When an isolated sheet of ordered Sn0.75Ge0.25O (P2_1, No. 4) (1-layer slab) is calculated with DFT (LDA) (remark: doubtful: it includes the strain energy of another functional's geometry), the formation energy is -1.32 eV per atom. When NbWGe2Si2 (Cm) is calculated with DFT-PBE (remark: doubtful: it includes the strain energy of another functional's geometry), the formation energy is -0.23 eV per atom. Experimentally, NiSi (Pnma) has a formation enthalpy of -20.5 kcal/mol (298 K). When epsilon-FeSi-type nickel monosilicide is calculated with vdW-DF2 (remark: doubtful: it includes the strain energy of another functional's geometry), the formation energy is -0.01 eV per atom. When Au1 O6 Ti2 Y1 (Pmn2_1, No. 31) is calculated with DFT-PBEsol, the formation energy is -2.67 eV per atom. When ordered Na0.5Li0.5Cl (P4/mmm, No. 123) is calculated with DFT-PBEsol, the formation energy is -1.84 eV per atom. We ran PW91 on Al1 Cr1 Mo1 (I4mm, No. 107) (remark: doubtful: it includes the strain energy of another functional's geometry) and found that its formation energy is -0.07 eV per atom. We ran PET-OMAD-S+D3(BJ) (machine-learned potential) on LaYGeI2 (P2/m) and found that its formation energy is -1.42 eV per atom. We ran PET-MAD-S 1.6 (machine-learned potential) on Ge2Sc2S5 (P-3m1) (remark: doubtful: it includes the strain energy of another functional's geometry) and found that its formation energy is -1.27 eV per atom. We ran DFT-r2SCAN on Ag4 Na4 S1 Se2 Te1 (I4mm, No. 107) (remark: doubtful: it includes the strain energy of another functional's geometry) and found that its formation energy is -0.69 eV per atom. When a sheet of Ga4TeSeS2 (Cm) (1 layer) is calculated with DFT (LDA) (remark: doubtful: it includes the strain energy of another functional's geometry), the formation energy is -0.51 eV per atom. In experiments on CaZrO3 (Pnma), the formation enthalpy is -1776 kJ/mol (powder, 298.15 K, hydrofluoric acid solution calorimetry). We ran LAK on CaZrO3 (P3m1) (remark: doubtful: it includes the strain energy of another functional's geometry) and found that its formation energy is -3.48 eV per atom. We ran DFT (LDA) on TaMoC2 (P-6m2) and found that its formation energy is -0.24 eV per atom. We ran PET-OMat-S (machine-learned potential) on In2 Mg1 N4 Ti1 (P-6m2, No. 187) and found that its formation energy is -0.43 eV per atom. When Nb1 Ru9 Ta2 (Cmmm, No. 65) is calculated with DFT-r2SCAN, the formation energy is -0.19 eV per atom. When Al1 In1 O3 (R32, No. 155) is calculated with DFT-PBE, the formation energy is -2.16 eV per atom. We ran DFT-r2SCAN on Ga1 In1 S1 Se1 (R3m, No. 160) (remark: doubtful: it includes the strain energy of another functional's geometry) and found that its formation energy is -0.67 eV per atom. We ran SevenNet-0 (machine-learned potential) on TiTaCN (R3m) and found that its formation energy is -1.16 eV per atom. In experiments on AgGaTe2 (I-42d), the formation enthalpy is -140.2 kJ/mol. When chalcopyrite silver gallium telluride is calculated with DFT-PBE, the formation energy is -0.29 eV per atom. When Mo1 Re1 S4 (Pmma, No. 51) is calculated with PET-OMat-S (machine-learned potential) (remark: doubtful: it includes the strain energy of another functional's geometry), the formation energy is -0.60 eV per atom. When Hf1 O8 Si2 Sn1 (Cm, No. 8) is calculated with DFT-r2SCAN (remark: doubtful: it includes the strain energy of another functional's geometry), the formation energy is -2.78 eV per atom. Experimentally, SiO2 (α quartz, P3121) has a formation enthalpy of -911 kJ/mol, or -3.15 eV/atom (298.15 K). We ran DFT-PBE on high quartz (silica) and found that its formation energy is -2.80 eV per atom. We ran DFT (LDA) on chalcopyrite lithium gallium telluride (I-42d, No. 122) and found that its formation energy is -0.58 eV per atom. We ran DFT-PBEsol on Hf2Ta3C5 (Immm) and found that its formation energy is -0.84 eV per atom. We ran PET-OMat-S (machine-learned potential) on an isolated sheet of Mo1 Se1 Te1 (P6_3mc, No. 186) (1-layer slab) (remark: doubtful: it includes the strain energy of another functional's geometry) and found that its formation energy is -0.46 eV per atom.